crystal  symmetry  case  theory  result  measured
TlBrO3  R3m  -  r²SCAN+rVV10  formation energy -0.26 eV/atom  TlBrO3 (phase not stated): formation enthalpy = -136.4 kJ/mol (298 K)
BaMg(CO3)2  R-3m  -  r²SCAN+rVV10  volume 11.9 Å³/atom  volume = 12.21 Å³/atom (diffraction)
La2Au7Sb3  R32  no spin  r²SCAN  formation energy -0.55 eV/atom  -
LiFeO2  P41212  element: Fe  PBEsol+U+V (U and V by linear response)  largest moment of an atom by PBEsol+U+V 3.62 μB  -
LuUF6  P21/m  -  r²SCAN  density 8.51 g/cm³; energy above competing phases 21 meV/atom; cohesive energy 6.06 eV/atom  -
BaCdS2  R-3m  -  r²SCAN  magnetic moment 0.00 μB/atom  -
YGaWO6  P312  -  r²SCAN  bulk modulus 165 GPa  -
Co2B  I4/mcm  -  PBE  density 8.19 g/cm³; energy above competing phases 21 meV/atom; cohesive energy 5.67 eV/atom; states at Fermi level 0.97 per eV per atom  density = 8.05 g/cm³ (tetragonal)
Cs4Fe3RuO8  P-4  -  r²SCAN  formation energy -1.57 eV/atom  -
TiVC2  R-3m  -  r²SCAN  shear modulus 217.1 GPa; Young's modulus 522 GPa  -
Cs2LiVO4  Cmc21  -  DD-r²SCANH with spin-orbit coupling  excess of the least direct gap over the band gap by DD-r2SCANH 0.08 eV  -
Rb2UBr6  I4/mmm  -  r²SCAN+rVV10  formation energy -1.80 eV/atom  -
BiBr3  Pnma  -  r²SCAN+rVV10  volume 31.5 Å³/atom  BiBr3 (C2/m): volume = 36.37 Å³/atom (diffraction)
kappa-phase Hf9Re4B  -  -  r²SCAN  magnetic moment 0.00 μB/atom  -
TlAgHgTe2  Pnma  -  HSE06  calculated least direct gap 0.94 eV  -
GdScSi  I4/mmm  -  PBE  density 5.49 g/cm³; energy above competing phases -9 meV/atom; cohesive energy 4.79 eV/atom; states at Fermi level 0.69 per eV per atom  -
VCr2Si6  C222  -  PBE  volume 12.2 Å³/atom  -
PbCl2-type EuCl2  -  -  r²SCAN+U, with Eu²⁺ and U = 5 eV  position of the lowest empty 4f level by r2SCAN+U 12.1 eV; position of the highest filled 4f level by r2SCAN+U 1.7 eV  -
HfTiMn4Rh6  C2/m  -  PBE  largest atomic moment 3.72 μB; magnetisation 1.18 T; size of the spin polarisation at Fermi level 10 %; lead of parallel spins over the best other order 5 meV per magnetic atom  -
Li2FeCrO4  I-4m2  -  r²SCAN+U  bulk modulus 149 GPa  -
Li2PdSe2  Immm  -  r²SCAN  formation energy -0.88 eV/atom  -
Cs2PtI5  P4/mmm  -  HSE06  calculated band gap 0.94 eV  -
infinite-layer EuNiO2  -  -  r²SCAN+U  energy of the trivalent state above the divalent one -0.41 eV per ion; shrinkage in volume from the divalent to the trivalent state 5.6 %  -
CaCO3  R3m  -  HSE06  calculated band gap 6.14 eV  -
Bi2MnGaO6  Pc  -  r²SCAN+U+rVV10  largest atomic moment 3.26 μB; magnetisation 0.36 T; lead of parallel spins over the best other order 5 meV per magnetic atom  -
SrMgMn3Te5  C2221  -  r²SCAN  largest altermagnetic splitting 0.39 eV; mean altermagnetic splitting 0.071 eV; lead of the best altermagnetic order over the best other 4.7 meV per magnetic atom  -
Cs2Co2O5  P1  -  r²SCAN+U  formation energy -1.20 eV/atom  -
MnAc2GeO6  Fm-3m  -  r²SCAN+U  magnetic moment 0.00 μB/atom  -
Na2LiBe3As3  C2  -  HSE06  calculated band gap 1.44 eV  -
NaTa2W3H5  P4/mmm  -  r²SCAN  magnetic moment 0.00 μB/atom  -
HfTaFe2Sb2  I-42d  -  PBE  magnetic moment 0.16 μB/atom  -
Fe2CoIr  Fm-3m  -  PBE  density 11.81 g/cm³; energy above competing phases 77 meV/atom; cohesive energy 5.55 eV/atom; states at Fermi level 1.00 per eV per atom  -